Q: What does PBEsol against the same mixture relaxed again give for BeAl<sub>2</sub>SiO<sub>6</sub> (Pna2<sub>1</sub>) (compare: mixture)?
A: The energy above the competing phase assemblage at the GGA-PBEsol level is 25 meV per atom.

Q: What does r²SCAN give for Pd2Cu8AgAu13 (P4mm)?
A: The density is 15.33 g/cm^3, the formation energy with respect to competing phases is 4 meV per atom, the cohesive energy of the solid is 3.69 eV per atom and the electronic DOS g(E<sub>F</sub>) is 0.25 per eV per atom.

Q: What does r²SCAN give for Na<sub>6</sub>TiO<sub>4</sub>(O<sub>2</sub>)<sub>2</sub> (P2<sub>1</sub>/m)?
A: The density is 2.51 g/cm^3, the formation energy with respect to competing phases is 82 meV per atom and the cohesive energy of the solid is 3.91 eV per atom.

Task: estimate the r²SCAN result for Tm2SiO5 (P21/c).
Answer: shear modulus μ 51 GPa and Young's modulus E 134 GPa

Task: estimate the r2SCAN with spin-orbit coupling result for Bi<sub>2</sub>Sc<sub>2</sub>In<sub>2</sub>S<sub>9</sub> (P2<sub>1</sub>/m).
Answer: bandgap computed using r2SCAN with SOC 1.71 eV

Q: What does r²SCAN give for TmIrGa (Pnma)?
A: The formation energy is -1.00 eV per atom.

Q: What does HSE give for CuHgSiPS2 (C2/m)?
A: The net magnetic moment μ is 0.00 μ_B/atom.

Q: What does HSE give for Na2ZnSe2 (Ibam)?
A: The calculated energy band gap is 2.94 eV.
Measurements on it find a band gap of 2.9 eV (powder, diffuse reflectance).